Crystal, Symmetry, System, Theory, Remark, Result, experiment
Rb2LaBiSe4, #10, -, PBEsol, -, bulk modulus 35 GPa, -
KSmSe2, #166, -, LDA, -, density of states within about 0.2 eV of the Fermi level 3.099 states/eV per atom; mean Fermi velocity 0.437 10⁵ m/s; spin polarisation near the Fermi level 99.98 %; largest spin moment on one atom 5.341 μB, -
PdNiSn4, #123, at 2 GPa, PET-OMat-S (machine-learned potential), -, volume 21.6 Å³/atom, -
Sc3Ru2Au, P4/mmm, -, SevenNet-0 (machine-learned potential), -, volume 17.7 Å³/atom, -
cubic CsCdCl3, Pm-3m, -, HSE06@PBE, -, calculated smallest direct gap 3.611 eV, CsCdCl3 (P63/mmc): optical gap = 4.75 eV (optical absorption)
Na5NCl2, R-3m, -, LAK, doubtful: it includes the strain energy of another functional's geometry, energy of formation -0.98 eV/atom, -
tungsten ditelluride (WTe2), #160, +1.5% biaxial strain in the (0001) plane, r2SCAN+rVV10, -, calculated smallest direct gap 0.994 eV, -
H2AlCl5, #1, -, SG4, -, mean electron mass 0.55 m_e, -